First-principles data

GW (G₀W₀@PBEsol) run on Pb₂AlTaO₆ (space group No. 123) finished: calculated Eg^dir = 2.857 eV
GGA-PBE run on K₂PtC₂ (space group No. 164), +2% axial strain in the [11-20] direction (remark: doubtful) finished: direction-averaged hole mass mh (harmonic mean) = 0.490 m0
GGA-PBEsol run on La₂ReO₅ (space group No. 87), -0.5% axial strain in the [110] direction finished: atomic volume = 14.7 Å³/atom
MACE-MPA-0 (machine-learned potential) run on InGa₃As₄ (space group No. 8) finished: atomic volume = 25.3 Å³/atom
GGA-PBEsol run on HfTaO₄ (space group No. 115) (remark: doubtful: it includes the strain energy of another functional's geometry) finished: E_form = -2.93 eV/atom
GGA-PBEsol run on FeCo₅ (space group No. 8), +1.8% shear deformation between [001] and [010] finished: nearest-neighbor distance averaged over all atoms = 2.424 Å, min. Fe–1NN distance = 2.438 Å, longest Fe bond length in the first coordination shell = 2.497 Å
GGA-PBEsol run on rock-salt NaBr (space group Fm-3m), -3.6% biaxial strain in the (001) plane finished: minimum optical phonon frequency ω_min at the Γ point (imaginary modes negative) = 109.5 cm-1, one-third of the trace of the high-frequency dielectric tensor = 3.001, direction-averaged n(0) = 1.732, birefringence Δn (ne − no) = 0.006 [measured: unstrained NaBr (Fm-3m): refractive index = 1.6412 (at 589.3 nm); unstrained NaBr (NaCl type, Fm-3m): electronic permittivity = 2.62]
GGA-PBE run on ScTaBi₂Cl₂ (space group No. 10) (remark: doubtful: it includes the strain energy of another functional's geometry) finished: E_form = -0.52 eV/atom
PET-OMat-S (machine-learned potential) run on Ga₅AlN₆ (space group No. 146) finished: Hill shear modulus = 115.0 GPa, Hill-averaged Young's modulus = 282.0 GPa, C11 = 337.8 GPa, C12 = 104.4 GPa, C13 = 74.09 GPa, C33 = 365.7 GPa
GGA-PBEsol run on rutile-type WO₂ finished: atomic volume = 10.9 Å³/atom [measured: WO2 (P21/c): volume = 11.09 Å³/atom (diffraction)]
PET-OMAD-S (machine-learned potential) run on Sr₄ScNbSe₈ (space group No. 12), under 4 GPa finished: atomic volume = 26.1 Å³/atom
PET-MAD-S 1.6 (machine-learned potential) run on NbRe3S4Te4 (space group R3m) (remark: without LO-TO splitting) finished: maximum zone-center phonon frequency (no LO-TO splitting) = 387 cm-1
GGA-PBEsol run on ScAlIn₂O₆ (space group No. 146), -1.5% axial strain in the [0001] direction finished: ⟨ε⊥⟩ = 0.349 %
GGA-PBE run on In2BAlAs4 (space group P3m1) finished: density of states within about 0.2 eV of the Fermi energy = 0.068 states/eV per atom
r2SCAN+D3(BJ) run on Mo₄S₄SeTe₃ (space group No. 6) finished: length of lattice vector a = 5.693 Å, cell parameter along the b axis = 3.314 Å, c-axis lattice parameter = 13.64 Å, mass density = 6.283 g/cm³, nearest-neighbor distance averaged over all atoms = 2.484 Å, conventional-cell β = 91.32 deg
GGA-PBEsol run on Zr3C2 (space group P63/mmc) finished: E_form = -0.79 eV/atom
LDA run on hexagonal GeSb₄Te₇ finished: calculated Eg^dir = 0.149 eV
MACE-MPA-0 (machine-learned potential) run on BiSbAs₂O₁₀ (space group No. 2) finished: E_form = -1.25 eV/atom
GGA-PBE run on Sr₄AlSbO₈ (space group No. 12) finished: atomic volume = 14.0 Å³/atom
PET-MAD-S 1.6 (machine-learned potential) run on TaNbRu2 (space group I4/mmm) (remark: doubtful: it relaxed to a cell whose proportions differ from the given one's by over 8%) finished: Hill shear modulus = 48.66 GPa, Hill-averaged Young's modulus = 135.3 GPa, C11 = 283.6 GPa, C12 = 146.0 GPa, C13 = 185.9 GPa, C33 = 239.6 GPa
GGA-PBE run on ZrTiSi₂ (space group No. 31), +0.8% isotropic strain within the (010) plane finished: atomic volume = 16.5 Å³/atom
SevenNet-l3i5 (machine-learned potential) run on Hf2Zr2TiO10 (space group R-3m) (remark: without LO-TO splitting) finished: maximum zone-center phonon frequency (no LO-TO splitting) = 642 cm-1
PET-OMat-S (machine-learned potential) run on LiNb₂AgO₆ (space group No. 155), +2% axial strain in the [0001] direction finished: elastic strain energy = 2.378 meV/atom, stress along the uniaxial loading direction (positive for tension) = 3.251 GPa
PBE+D3(BJ) run on BiSb3Te6 (space group R-3m) finished: mass density = 6.961 g/cm³, nearest-neighbor distance averaged over all atoms = 3.044 Å, length of lattice vector a = 8.605 Å, c-axis lattice parameter = 29.91 Å
PBEsol+SOC run on zinc blende GaBi (space group No. 216), uniaxial [110] strain of +1%, laterally clamped finished: density of states within about 0.2 eV of the Fermi energy = 0.126 states/eV per atom, elastic strain energy = 0.636 meV/atom, stress along the uniaxial loading direction (positive for tension) = 0.651 GPa
MACE-MPA-0 (machine-learned potential) run on Ta₂B (space group No. 164) finished: atomic volume = 14.6 Å³/atom [measured: Ta2B (I4/mcm): volume = 13.56 Å³/atom (diffraction)]
LDA run on Janus SnSSe finished: calculated bandgap energy = 0.50 eV [measured: SnSSe (alloy, P-3m1): band gap = 1.59 eV (nanostructure, diffuse reflectance)]
LDA run on Na₃LiO₂ (space group No. 224) (remark: doubtful) finished: direction-averaged hole mass mh (harmonic mean) = 1.387 m0
GGA-PBEsol run on VNbN (space group No. 156) finished: atomic volume = 11.9 Å³/atom
PET-OMat-S (machine-learned potential) run on TaZn2 (space group Fd-3m) finished: bulk elastic modulus = 155 GPa
GGA-PBEsol run on Ba₂HgIn₂O₆ (space group No. 166) finished: atomic volume = 18.9 Å³/atom
HSE run on LiLaTiO₄ (space group No. 129) finished: calculated bandgap energy = 3.92 eV